Crystal, Symmetry, System, Functional, Remark, Result, experiment
CaLa₂PtAl₃Ge₂, No. 38, -, DFT-PBEsol, -, lowest zone-centre optic mode frequency (negative when imaginary) 82.98 cm⁻¹; electron-phonon coupling strength λ 0.621; mean free path l_e of conduction electrons at 300 K 3.619 nm, -
W2Ga, Fmmm, -, DFT-PBEsol, -, volume per atom 15.2 Å3/atom, -
HfTiN, No. 65, -, PET-MAD-S 1.6 (machine-learned potential), -, highest zone-center phonon frequency of the computed cell 603.4 cm⁻¹; ΔH_mix relative to Ti₂N (P42/mnm) and Hf₂N (P42/mnm) 18.99 meV per atom, -
Ag2CdHfS2Te2, Fmm2, -, DFT-PBEsol, -, lowest zone-centre optic mode frequency (negative when imaginary) 23.19 cm⁻¹, -
Ba₂Nb₂O₇, No. 12, at p = 16 GPa, r²SCANh, -, calculated E_gap 3.84 eV, -
lanthanum aluminum germanide (LaAlGe), No. 187, -, MACE-MPA-0 (machine-learned potential), without LO-TO splitting, highest phonon wavenumber at q = 0 (without LO–TO splitting) 331 cm⁻¹, "LaAlGe (body-centred tetragonal, I41md): highest zone-centre phonon = 353 cm⁻¹ (single crystal, 300 K, polarised Raman)"
Zr₃GeO₈, No. 121, "biaxial ε_∥ = +2%, (110) plane", DFT-PBEsol, -, "strain energy 8.892 meV per atom; average in-plane normal stress (+ tensile, − compressive) 6.305 GPa", -
RuGa₂, No. 70, -, WC, -, volume per atom 14.1 Å3/atom, -
HfNbZnC, No. 164, -, MS-PBEl, -, ΔE_f -0.46 eV per atom, -
STO (SrTiO₃), No. 167, -, DFT-PBEsol, -, lowest zone-centre optic mode frequency (negative when imaginary) -62.66 cm⁻¹, -
BeCd₃S₂Se₂, No. 160, "biaxial ε_∥ = +0.5%, (10-10) plane", PET-MAD-S 1.6 (machine-learned potential), -, "strain energy 0.375 meV per atom; average in-plane normal stress (+ tensile, − compressive) 0.475 GPa", -
chalcopyrite MgSiN2, I-42d, -, DFT-r2SCAN, -, lowest zone-centre optic mode frequency (negative when imaginary) 301.4 cm⁻¹, -
GaGeP, No. 156, -, PET-MAD-S 1.6 (machine-learned potential), -, volume per atom 21.1 Å3/atom, -
SnSi4C5, I-4m2, -, DFT-PBEsol, -, incompressibility 201 GPa, -
KTlSeS, No. 46, +2.25% [010] uniaxial strain, DFT-PBEsol, doubtful, "relative permittivity ε_r (electronic contribution, averaged over directions) 6.854; directionally averaged long-wavelength refractive index 2.618", -
B2 nickel monoaluminide, -, +1% [110] uniaxial strain, DFT-HSE06, -, calculated E_gap 0.00 eV, "unstrained NiAl (CsCl structure, Pm-3m): band gap = 0 eV (metallic, no gap)"